rock-salt potassium iodide, on the r2SCAN+rVV10 structure; r2SCAN+rVV10 with independent particles and r2SCAN+rVV10's gap, at long wavelengths; optical refractive index: 1.75; linear birefringence: 0.000 [experimental value: refractive index = 1.668 (powder, at 589 nm, grain immersion)]
cubic boron arsenide; PBE+D3 (remark: of the electrons alone, at long wavelengths); optical refractive index: 3.12; linear birefringence: 0.000 [experimental value: refractive index = 3.04 (at 908 nm, Fabry-Perot interference)]
Cu<sub>3</sub>CdTi<sub>4</sub>O<sub>12</sub> (copper cadmium titanium oxide) (space group Im-3); PBE (remark: of the electrons alone, at long wavelengths); optical refractive index: 3.28; linear birefringence: 0.000
silver dimolybdate (space group P-1); revPBE (remark: it relaxed far from the starting structure; of the electrons alone, at long wavelengths); optical refractive index: 1.61; linear birefringence: 0.272
strontium aluminum niobate (space group Fm-3m); HSE06 (remark: of the electrons alone, at long wavelengths); optical refractive index: 2.01; linear birefringence: 0.000
BaGa<sub>2</sub>Ge<sub>2</sub>O<sub>8</sub> (space group P2<sub>1</sub>/c), on the r2SCAN+rVV10 structure; r2SCAN (remark: of the electrons alone, at long wavelengths); optical refractive index: 1.71; linear birefringence: 0.0232
Li<sub>2</sub>SO<sub>4</sub>·H<sub>2</sub>O (space group P2<sub>1</sub>); PBE (remark: of the electrons alone, at long wavelengths); optical refractive index: 1.49; linear birefringence: 0.0324 [experimental value: refractive index = 1.46 (powder, at 589 nm, least principal value, grain immersion in white light), size of the birefringence = 0.024 (single crystal, at 1064 nm)]
rock-salt LiCl (space group Fm-3m); LDA (remark: of the electrons alone, at long wavelengths); optical refractive index: 1.78; linear birefringence: 0.000 [experimental value: refractive index = 1.663 (at 589 nm, grain immersion in white light)]
DGG (space group Ia-3d); LDA (remark: of the electrons alone, at long wavelengths); optical refractive index: 2.04; linear birefringence: 0.000
zirconium dioxide (space group P4<sub>2</sub>/nmc); r2SCAN (remark: of the electrons alone, at long wavelengths); optical refractive index: 2.25; linear birefringence: 0.132 [experimental value: ZrO2 (baddeleyite, P21/c): size of the birefringence = 0.07 (single crystal, at 589 nm); ZrO2 (tetragonal, P42/nmc): refractive index = 2.05 (film, visible region, approximate)]
brown phase BaNd<sub>2</sub>CuO<sub>5</sub>, on the r2SCAN+D4 structure; HSE06 (remark: on the structure from r²SCAN+D4, of the electrons alone, at long wavelengths); optical refractive index: 2.11; linear birefringence: 0.0234
sodium ditungstate (space group Cmce); r2SCANh (remark: of the electrons alone, at long wavelengths); optical refractive index: 1.73; linear birefringence: 0.177